TiIrCdAl (F-43m)
functional: CAM-B3LYP
computed energy band gap: 2.74 eV

TlAsF₄ (C2)
functional: DFT (PBEsol)
remark: without LO-TO splitting
maximum zone-center phonon frequency (no LO-TO splitting): 593 1/cm

calcium mercury zinc sulfide Ca₂HgZnS₄ (R3m)
functional: r2SCAN meta-GGA
remark: without LO-TO splitting
maximum zone-center phonon frequency (no LO-TO splitting): 347 1/cm

scandium zirconium tin carbide ScZrSnC (P3̄m1)
functional: DFT (PBEsol)
volume per atom: 17.7 Å^3/atom

Sr₂La₂O₂S₃ (C2/m)
functional: MACE-MPA-0+D3(BJ) (machine-learned potential)
formation enthalpy: -2.71 eV per atom

Sn₃SSe₅ (R3), strained +2.4% in shear between [11̄00] and [112̄0]
functional: r2SCAN+D3(BJ)
remark: without LO-TO splitting
maximum zone-center phonon frequency (no LO-TO splitting): 293 1/cm

CuAu-ordered InGaP₂, uniaxial [001] strain of +1%, laterally clamped
functional: r2SCAN meta-GGA
strain energy: 0.765 meV per atom
axial stress under uniaxial loading (tensile positive): 1.166 GPa

10H-SiC (P3m1), P = 8 GPa
functional: r2SCAN+D4
volume per atom: 9.9 Å^3/atom
measured: SiC (P3m1) at ambient pressure: volume 10.34 Å³/atom (diffraction)

cadmium mercury zinc selenide CdHg₃Zn₄Se₈ (P3m1)
functional: r2SCAN meta-GGA
remark: without LO-TO splitting
maximum zone-center phonon frequency (no LO-TO splitting): 235 1/cm

Pd-Pt-Cu compound PdPt₂Cu (P4/mmm)
functional: optPBE-vdW
volume per atom: 14.9 Å^3/atom

KPtO₆I (P312)
functional: r2SCAN+D3(BJ)-ATM
volume per atom: 15.4 Å^3/atom

GeSSe (Pmn2₁)
functional: rev-vdW-DF2
lowest Γ-point phonon frequency excluding acoustic modes (imaginary reported as negative): 27.84 1/cm

mercury cadmium zinc telluride HgCd₂ZnTe₄ (I4̄)
functional: PET-MAD-S 1.6 (machine-learned potential)
volume per atom: 33.4 Å^3/atom

Sc2CoAg (P4/mmm)
functional: MACE-MPA-0 (machine-learned potential)
volume per atom: 17.7 Å^3/atom

SrWF6 (P312)
functional: SCAN+rVV10
computed energy band gap: 0.00 eV

potassium rhodium selenide KRhSe₂ (P3̄m1)
functional: HSE06 hybrid DFT
computed minimum direct energy gap: 2.118 eV

MgGa2SiN4 (I-42m), at 9 GPa
functional: DFT-LDA
volume per atom: 10.5 Å^3/atom

SrCd5O6 (C2/m)
functional: EV93
remark: doubtful
directionally averaged hole effective mass (harmonic mean): 1.008 m0

Ru-Pb compound RuPb (Pm3̄m), with the lattice vectors of RuSn
functional: DFT (PBEsol)
remark: without LO-TO splitting
maximum zone-center phonon frequency (no LO-TO splitting): 178 1/cm

Pt2IrAg (Pmmm)
functional: rev-vdW-DF2
formation enthalpy: 0.14 eV per atom

Ti-Ag compound Ti₂Ag (I4/mmm), uniaxial [001] strain of -1.5%, laterally clamped
functional: TM
N(E) within ~0.2 eV of EF: 0.576 states/eV per atom
Fermi velocity averaged over the Fermi surface: 3.659 10⁵ m/s

CdZn₇S₅Se₃ (P3m1), with the lattice vectors of MgZn₇S₅Se₃
functional: AM05
computed minimum direct energy gap: 0.897 eV

ruthenium oxide Ru₂O₃ (C2/c)
functional: SCAN
remark: doubtful: it includes the strain energy of another functional's geometry
formation enthalpy: -0.95 eV per atom

sodium molybdenum bromide Na₂MoBr₆ (R3̄), -4.5% uniaxial deformation along [112̄0]
functional: HSE06 hybrid DFT
magnetic moment per atom: 0.22 μ_B/atom